Simulation summary

Calculations on trigonal tellurium (P3₁21, #152) with PBE+D3(BJ) yield an elastic constant C44 of 47.22 GPa, a Hill-averaged Poisson ratio of 0.230, a longitudinal sound velocity v_l (polycrystalline) of 3.202 km s⁻¹, a shear sound speed (polycrystalline) of 1.896 km s⁻¹ and a Debye temperature (elastic) of 196.7 K. Experiment gives Te (P3121) a C44 of 32.7 GPa (single crystal), a Poisson's ratio of 0.33 (hexagonal), a longitudinal speed of sound of 2610 m/s, a transverse speed of sound of 1.41 km/s (polycrystal, 98% dense, ultrasonic pulse-echo) and a Debye temperature of 153 K (low temperature limit).
Calculations on ordered Ta₀.₇₅Nb₀.₂₅As₀.₇₅P₀.₂₅ (C2, #5) (biaxially strained by +2.4% in the (001) plane) with DFT (PBE) yield a lattice constant a of 4.979 Å, a unit-cell edge length b of 11.93 Å, a lattice constant c of 4.813 Å, a ρ_calc of 10.35 g/cm³, an average nearest-neighbor distance of 2.594 Å and a d_min(As–first shell) of 2.603 Å.